First-principles data

HSE06+D3(BJ) gives δ-gallium selenide (P63mc, #186) (uniaxially strained by +1% along [11-20]) a computed lowest direct band-gap energy E_dir of 1.769 eV. Measurements on GaSe (P63mc) find a band gap of 3.5 eV (film, 1 layer, 77 K, scanning tunnelling spectroscopy).
r²SCAN+D3(BJ) gives ordered In0.5Ga0.5SeI (Cm, #8) (under biaxial strain of -1.5% in the (010) plane) (remark: without LO-TO splitting) a highest Γ-point phonon frequency of 261 cm⁻¹.
DFT (LDA) gives InPdMg4 (I422, #97) (remark: doubtful: it includes the strain energy of another functional's geometry) a heat of formation of -0.3 eV per atom.
DFT (PBEsol) predicts that Zn3Pd3ScMg5 (Imm2, #44) has an average volume per atom of 17 Å^3/atom.
hybrid DFT (HSE06) predicts that ordered In1.5Ga0.5O3 (Cmc21, #36) (at p = 12 GPa) has a computed lowest direct band-gap energy E_dir of 2.592 eV.
DFT (PBEsol) predicts that CrFe2Pd2 (I4/mmm) (at 3 GPa) (remark: doubtful) has a lowest zone-centre optic mode frequency (negative when imaginary) of 104.1 cm⁻¹.
DD-r²SCANH gives GaInZn4O7 (P63/mmc, #194) (under biaxial strain of -1.2% in the (0001) plane) a computed Eg of 3.8 eV. Experiment gives GaInZn4O7 (amorphous) an optical gap of 2.85 eV (298 K, nominal target composition, film Zn content differs, Tauc plot).
DFT (PBEsol) predicts that TaLi3S4 (P-43m, #215) has a hole eff. mass (directional harmonic avg.) of 1.976 m_e, a polycrystalline shear modulus in the Voigt-Reuss-Hill approximation of 6.64 GPa, a Young's modulus E in the Hill approximation of 16.70 GPa, an elastic tensor component C11 of 31.76 GPa and an elastic tensor component C12 of 1.38 GPa.